When AlB2-type ZrB2 is calculated with DFT-PBEsol, the density is 6.199 g/cm³, the mean distance to the nearest neighbour is 2.057 Å, the lattice constant a is 3.155 Å, the lattice constant c is 3.506 Å and the mean distance from the Zr site to its 12 nearest neighbours is 2.528 Å. Experiment gives it a density of 6.17 g/cm³ (298 K) and a = 3.17, c = 3.53 Å.
When WC-type ZrTe ([0001] axis strained uniaxially by +2.4%) is calculated with DFT-PBEsol, the volume is 23 Å³ per atom. When unstrained ZrTe (P-6m2) is measured, the volume is 23.68 Å³/atom (diffraction).
When ordered Zn0.5Hg0.5S in P-4m2 is calculated with DFT-PBEsol, the volume is 22 Å³ per atom.
We ran DFT-PBEsol on Mo1 P1 in P-6m2 (under an applied pressure of 16 GPa) and found that its density of states within about 0.2 eV of the Fermi level is 0.339 states/eV per atom, its mean Fermi velocity is 6.965 10⁵ m/s, its Drude plasma energy (mean over directions) is 5.910 eV, its Drude plasma energy (in the basal plane) is 5.585 eV, its Drude plasma energy (along c) is 6.511 eV and its resistivity times mean free path, ρλ (mean over directions) is 10.61 10⁻¹⁶ Ω m².
We ran DFT-PBEsol on H-phase Ti2CS (+2% (0001) biaxial strain) and found that its phonon-limited resistivity at 300 K is 18 μΩ cm. As measured, unstrained Ti2CS (MAX phase, P63/mmc) has a resistivity of 52 μΩ cm (300 K, residual resistivity ratio 2.3).
When Ni1 Si2 in Fm-3m ([001] axis strained uniaxially by -1.5%) is calculated with DFT-PBEsol, the density of states within about 0.2 eV of the Fermi level is 0.294 states/eV per atom, the mean Fermi velocity is 6.545 10⁵ m/s, the Drude plasma energy (mean over directions) is 5.499 eV, the Drude plasma energy (in the basal plane) is 5.571 eV, the Drude plasma energy (along c) is 5.354 eV and the resistivity times mean free path, ρλ (mean over directions) is 13.01 10⁻¹⁶ Ω m². Experiment gives unstrained Ni1 Si2 (Fm-3m) a plasma energy of 4.6 eV (Drude fit to optical constants). Experiment gives unstrained Ni1 Si2 (Fm-3m) a plasma energy of 4.6 eV.
When rock-salt CaS in Fm-3m is calculated with DFT-PBEsol (remark: without LO-TO splitting), the highest zone-center phonon is 231 cm⁻¹. Experimentally, it has a highest zone-centre phonon of 229 cm⁻¹ (single crystal, infrared reflection).
When ordered Mg0.5Cd0.5S in P-4m2 is calculated with PBE0@PBE, the calculated band gap is 3.9 eV.
When antifluorite Rb2S in Fm-3m (at 4 GPa) is calculated with DFT-PBEsol, the volume is 32 Å³ per atom. Experimentally, Rb2S (Fm-3m) at ambient pressure has a volume of 37.31 Å³/atom (diffraction).
We ran optB88-vdW on ordered Ta0.5Nb0.5B in P4/mmm and found that its volume is 12 Å³ per atom.
When Al1 B3 N4 in Cm is calculated with DFT-PBE, the calculated band gap is 4.6 eV.
When TiTa2Ru3 in P4/mmm is calculated with DFT-PBEsol, the volume is 15 Å³ per atom.